In the lab, AlAs (zincblende, F-43m) shows a bulk modulus of 77 GPa. With GFN1-xTB (tight binding), we obtain for SC16 AlAs a bulk modulus of 67 GPa.
Calculations on ScBN2 (space group Pmma) with LDA yield a hole mass (harmonic mean over directions) of 0.666 m_e.
In experiments on unstrained BaTiO3 (Pm-3m), the volume is 12.86 Å³/atom (diffraction). Calculations on cubic BaTiO₃ (-2% biaxial strain in the (111) plane) with MACE-MPA-0+D3(BJ) (machine-learned potential) yield a volume of 12.5 Å³/atom.
Calculations on Nb₂CP (space group #26) (at 4.5 GPa) with r2SCAN yield a density of states within about 0.2 eV of the Fermi level of 0.511 states/eV per atom.
When HfO2 (phase not stated) is measured, the electronic permittivity is 4 (refractive index squared) and the refractive index is 1.95 (infrared). With PBE, we obtain for t-HfO₂ a mean electronic relative permittivity of 4.970, a long-wavelength refractive index (mean over directions) of 2.229, a birefringence (extraordinary less ordinary index) of -0.099 and a lowest optical phonon at the zone centre (negative if imaginary) of -32.41 cm⁻¹.
With LDA, we obtain for VTaNbC₃ (space group #107) a lattice constant a of 3.062 Å, a lattice constant c of 12.99 Å, a density of 9.836 g/cm³ and a mean distance to the nearest neighbour of 2.112 Å.
With PET-OMAD-S (machine-learned potential), we obtain for SiGe (space group #51) an elastic Debye temperature of 404.0 K.
With PBEsol, we obtain for TiHf₂TaO₈ (space group #3) a largest spin moment on one atom of 0.606 μB.
With GFN1-xTB (tight binding), we obtain for InGa₂AlP₄ (space group #6) a volume of 22.9 Å³/atom.
Calculations on SnHf2SiO8 (space group Immm) with PBEsol yield a density of 7.844 g/cm³, a mean distance to the nearest neighbour of 1.907 Å, a lattice constant a of 6.158 Å, a lattice constant b of 6.590 Å, a lattice constant c of 6.592 Å and a mean distance from the Hf site to its 6 nearest neighbours of 2.062 Å.
Calculations on CuAu-ordered InGaSb₂ with SevenNet-0 (machine-learned potential) yield a shear modulus (Hill average) of 13.03 GPa, a Young's modulus (Hill average) of 34.98 GPa, an elastic constant C11 of 52.39 GPa, an elastic constant C12 of 25.42 GPa, an elastic constant C13 of 30.78 GPa and an elastic constant C33 of 53.32 GPa.
With SevenNet-0 (machine-learned potential), we obtain for TiC2O6 (space group C222) a volume of 11.7 Å³/atom.